We ran PBE on a neutral oxygen monovacancy (v<sub>O</sub>) (next to 1 Mn and 3 V) in Li<sub>2</sub>MnV<sub>3</sub>O<sub>8</sub> (space group R3, #146) (28-atom host supercell, chemical potentials taken from the elemental phases) and found that its formation enthalpy is 4.8 eV.
We ran PBE+D3(BJ) on Bi4AsTe4Cl (space group C2/m) and found that its lattice constant a is 19.75 Å, its b-axis lattice constant is 4.298 Å, its c-axis length is 7.466 Å, its crystallographic density D<sub>x</sub> is 7.686 g/cc, its mean distance to the closest neighbouring atom is 3.037 Å and its conventional-cell β is 96.82 deg.
When SbBN<sub>2</sub> (space group R3m, #160) is calculated with PBEsol, the density of states within about 0.2 eV of the Fermi energy is 0.232 states/eV per atom and the Fermi velocity averaged over the Fermi surface is 4.969 10⁵ m/s.
As measured, InSb (zincblende, F-43m) has an electron affinity of 4.59 eV (298 K). We ran PBEsol on a (11-20)-oriented surface of wurtzite indium monoantimonide (space group P6<sub>3</sub>mc, #186) (film thickness 6.9 Å) and found that its CBM depth below vacuum is 4.3 eV.
We ran EAM (force field) on CoPtNi (space group P3m1, #156) and found that its elastic tensor component C<sub>44</sub> is 53.81 GPa and its Voigt-Reuss-Hill Poisson ratio ν<sub>VRH</sub> is 0.360.
We ran PET-OMAD-S (machine-learned potential) on Hf<sub>2</sub>TaC<sub>3</sub> (space group C2/m, #12) and found that its volume is 12 Å³ per atom.
We ran PBE on Co<sub>2</sub>ZrSi<sub>2</sub> (space group Fmmm, #69) (with -1% equibiaxial strain parallel to (110) in the ordered crystal's frame) and found that its density of states within about 0.4 eV of the Fermi energy is 0.581 states/eV per atom.
In experiments on GaNbO4 (C2/m), a = 12.66, b = 3.792, c = 6.615 Å (diffraction, on the paper's own axes). When gallium orthoniobate (space group C2/m, #12) is calculated with PBEsol, the lattice constant a is 12.54 Å, the b-axis lattice constant is 3.789 Å, the c-axis length is 6.613 Å, the crystallographic density D<sub>x</sub> is 5.038 g/cc, the mean distance to the closest neighbouring atom is 1.884 Å and the conventional-cell β is 108.0 deg.
When Mg3Se2S (space group Cmc21) is calculated with HSE06@PBE, the theoretical band-gap energy is 3.8 eV.
When CrVP2 (space group Imm2) is calculated with PBE, the lattice constant a is 3.075 Å, the b-axis lattice constant is 3.142 Å, the c-axis length is 10.58 Å, the crystallographic density D<sub>x</sub> is 5.358 g/cc, the mean distance to the closest neighbouring atom is 2.352 Å and the shortest interatomic distance is 2.341 Å.
When bcc columbium is calculated with r²SCAN, the density of states within about 0.2 eV of the Fermi energy is 1.397 states/eV per atom and the Fermi velocity averaged over the Fermi surface is 6.051 10⁵ m/s.
When the neutral lithium interstitial (Li<sub>i</sub>) in zinc-blende gallium monoarsenide (space group F-43m, #216) (32-site supercell) is calculated with PBE, the maximum host-atom displacement Δr<sub>max</sub> is 0.062 Å.